Computed values

Task: estimate the LDA result for L10 PdMn (remark: not the ground state).
Answer: net magnetic moment 2.20 μB/atom

Q: What does HSE06 give for an atomically thin sheet of GdLaBr₆ (on the lattice of GdYBr6)?
A: The net magnetic moment is 0.88 μB/atom.

Task: estimate the PBEsol result for MnFePtPd (space group Pmmm) (at 10 GPa).
Answer: net magnetic moment 0.00 μB/atom

Task: estimate the PBEsol result for Co₃Pd (space group C2/m) (spins ferromagnetic).
Answer: net magnetic moment 1.36 μB/atom

Q: What does RPBE give for NiFe (space group Fd-3m)?
A: The net magnetic moment is 1.65 μB/atom.
When Fe0.5Ni0.5 (alloy, Fm-3m) is measured, the saturation moment per atom is 1.65 μB (magnetisation).

Q: What does PBE give for Fe₂CoNi (space group P4/mmm)?
A: The net magnetic moment is 1.77 μB/atom.

Q: What does TPSS give for Li4RuIrO6 (space group C2) (+1.6% biaxial strain in the (010) plane)?
A: The net magnetic moment is 0.25 μB/atom.

Q: What does PBE+U give for EuMnSe₂ (space group Pnma)?
A: The net magnetic moment is 0.00 μB/atom.

Task: estimate the r2SCAN result for MoCoSi (space group F4̄3m) (-3% biaxial strain in the (001) plane).
Answer: net magnetic moment 0.30 μB/atom

Q: What does PBE give for Mn₂CoAu (space group P4/mmm) (remark: not the ground state)?
A: The net magnetic moment is 2.23 μB/atom.

Task: estimate the RPBE result for xifengite (Fe₅Si₃) (+1% biaxial strain in the (0001) plane).
Answer: net magnetic moment 1.05 μB/atom
Experimentally, unstrained Fe5Si3 (D8_8 (Mn5Si3 type), P63/mcm) has a saturation moment per atom of 0.606 μB (0 K).

Q: What does LDA (VWN) give for a sheet of CrBi2S2Te2?
A: The net magnetic moment is 0.57 μB/atom.